DFT results

1. Co2Ge (dicobalt germanide) [Pnma, orthorhombic]: r²SCAN+DMFT at 600 K with a fixed double counting change in resistivity ρ on lowering the assumed scattering rate from Γ to Γ/10 55 %
2. HfTa3C2 [P3m1, trigonal]: r²SCAN, with independent particles film extinction coefficient at 365 nm 2.27, film refractive index at 365 nm 2.91
3. ZnPtF6 [R-3, rhombohedral], temperature: 300: DFT (r2SCAN) κ_ph ∥ c (300 K, BTE, r2SCAN) 8.61 W/(m K)
4. AgZnInTe3 [Cm, monoclinic]: r²SCAN's bands fitted to HSE06's (with spin-orbit coupling) band gap used in the calculation (HSE06 with spin-orbit coupling) 0.87 eV
5. Na2ZnSiO4 [Pc]: DFT (r2SCAN) average volume per atom 12.4 A^3/atom; vs experiment: volume = 12.51 Å³/atom (diffraction)
6. YCu4In [F-43m, cubic]: DFT (r2SCAN) K_0 116 GPa
7. KNdMnWO6 [P2_1, monoclinic]: r²SCAN+U K_0 125 GPa
8. Sr3ZnPtO6 [R-3c]: BSE on r²SCAN linear dichroism at the O 1s absorption edge 0.95 Mb, E_CBM − E_peak for the first O K-edge XANES peak (BSE) 2.5 eV